First-principles data

At the r2SCAN level, orthorhombic La₅Sb₄Te (010) (space group Immm) shows a surface energy γ of 0.53 J m⁻².
At the r2SCAN level, tetragonal Sr₁₆InRh₇Ta₈O₄₈ (110) (space group I4/m) shows a surface energy γ of 1.36 J m⁻².
At the DD-r2SCANH with spin-orbit coupling level, orthorhombic BaLaCuTe₃ (space group Pnma) shows a lowest direct band-to-band transition energy minus band gap in DD-r2SCANH of 0.00 eV.
At the r2SCAN+rVV10 level, orthorhombic Zr₃Fe₄Si₄ (space group Immm) shows a formation energy from the elements of -0.64 eV/atom.
According to r2SCAN+rVV10, tetragonal SrBeSbH (space group P4/nmm) has a shear modulus of elasticity of 27 GPa and a modulus of elasticity of 69 GPa.
At the r2SCAN level, hexagonal Ta₇Ru₆B₈ (123̄1) (space group P6/m) shows a surface energy γ of 2.90 J m⁻².
At the r2SCAN level, the (110) surface of MnFeAl4 (space group P4/mmm) (remark: on (110), nearest to Fe) shows a kinetic barrier to dissociative adsorption of H₂ gas with the r2SCAN meta-GGA of 0.06 eV.
At the r2SCAN+rVV10 level, tetragonal Ga₄GeAs₂Te (103) (space group I4̄2m) shows a surface energy γ of 0.81 J m⁻².
At the HSE06 level, delafossite LuAgO₂ shows a formation energy from the elements of -2.34 eV/atom.
At the r2SCAN level, monoclinic Ba₂AgZn₃ (space group Cm) shows a calculated bandgap of 0.00 eV.
At the r2SCAN+rVV10 level, sphalerite ZnTe (non-spin-polarized) shows a calculated density of 5.70 g/cm³ and a cohesion energy of 2.63 eV/atom. In experiments on ZnTe (F-43m), the cohesive energy is 104.6 kcal/mol (atomization energy per formula unit). In experiments on ZnTe (zincblende, F-43m), the density is 5.72 g/cm³ (300 K).
According to r2SCAN+D4, triclinic Sc₂Te₅O₁₃ (space group P1̄) has a formation energy from the elements of -1.84 eV/atom.
At the r2SCAN level, triclinic Mg₃Al₄Mo(HPO₄)₄(PO₄)₄·8H₂O (001) (space group P1) (remark: may be polar) shows a surface energy γ of 0.69 J m⁻².
At the a learned potential, on slabs that it relaxed and DFT didn't level, tetragonal NdGaSb₂ (space group I4̄2d) (face: (0 0 1)) shows an area-weighted surface energy of the Wulff shape (MLIP-relaxed slabs, no DFT relaxation) of 0.93 J m⁻², a surface area share of the dominant form in the equilibrium morphology (slabs relaxed by ML potential, not DFT) of 36 %, a Wulff shape flatness (MLIP-relaxed slabs, no DFT relaxation) of 1, an elongation of the equilibrium crystal shape from slabs relaxed with a machine-learned potential rather than DFT of 1.05, a sphericity of the equilibrium crystal shape from slabs relaxed with a machine-learning potential rather than DFT of 0.95 and a proportion of the equilibrium habit covered by {001} faces, based on MLP-relaxed slabs without DFT re-relaxation of 4 %.
At the r2SCAN level, double perovskite Ca₂ScTaO₆ shows an atomic volume of 12.2 Å³/atom.
According to PBEsol, orthorhombic W₃Cr₅ (102) (space group Amm2) (non-spin-polarized) has a surface energy γ of 3.61 J m⁻².
According to r2SCAN+rVV10, against HSE06's band edges, interstitial H in Nb3SI4Cl3 (space group P3m1) has a deepest defect energy level (above the VBM or below the CBM, whichever is closer) of 0.66 eV, a donor transition level below the conduction band minimum of 0.97 eV, an acceptor transition level relative to the valence band maximum of 1.37 eV and an E_f(H_i⁺, EF = E_VBM) of 0.79 eV.
According to vdW-DF3-opt2, orthorhombic SnO (space group Cmce) has an atomic volume of 18.0 Å³/atom. In the lab, SnO (P4/nmm) shows a volume of 17.48 Å³/atom (diffraction).
At the r2SCAN level, the (001) surface of LaSc2Si4 (space group Immm) shows a surface energy γ of 1.12 J m⁻².
At the PBEsol level, tetragonal CsCaCo₄P₄ (space group P4/mmm) shows an atomic volume of 16.8 Å³/atom.
At the HSE06 level, CaP3 (space group C2/m) shows an atomic volume of 20.3 Å³/atom.
According to r2SCAN+DMFT at 600 K with a fixed double counting, paramagnetic, trigonal Fe₂Ga₃ (space group P3̄m1) (double counting: fixed, kelvin: 600) has a paramagnetic DMFT band gap of 0.0 eV.
At the r2SCAN+D4 level, monoclinic AgHgBr₃ (112̄) (space group P2₁/m) (remark: perhaps lowered by a distortion) shows a surface energy γ of 0.19 J m⁻².
According to r2SCAN+rVV10, BaNd2S4 (space group Pnma) (remark: 4f moments left out) has a net magnetization of 0.00 μB/atom.
At the r2SCAN level, hexagonal La₃Pd₃Cu₂ (space group P6̄2m) shows a bulk modulus K of 79 GPa.
At the r2SCAN level, hexagonal Ta₂Ni₃Ru₃ (space group P6̄m2) (remark: the magnetic order is undecided) shows a net magnetization of 0.11 μB/atom.
At the HSE06 with spin-orbit coupling where it matters, at 300 K level, orthorhombic SrLaCuSe₃ (space group Pnma) shows a valence-band DOS effective mass md* from HSE06 of 0.87 m₀.
According to r2SCAN, LaCoAl3Si (space group Pmma) (remark: the magnetic order is undecided) has a net magnetization of 0.09 μB/atom.
At the r2SCAN level, orthorhombic TcFe₃Ga₂ (space group Cmmm) shows a maximum local moment m_max of 2.90 Bohr magnetons, a μ_0M_s of 0.00 T, a magnitude of the spin polarization at the Fermi level of 0.00 % and a magnetic energy difference ΔE = E_other − EFM (lowest-energy other order) of -7 meV per magnetic atom.
At the r2SCANh level, cubic In₃₁SnN₃₂ (space group Pm3̄m) shows an atomic volume of 12.5 Å³/atom.
According to r2SCAN, rhombohedral TlBiTe₂ (space group R3̄m) has an atomic volume of 35.7 Å³/atom.
At the r2SCAN+rVV10 level, rhombohedral MgAlON (space group R3m) shows an atomic volume of 11.0 Å³/atom.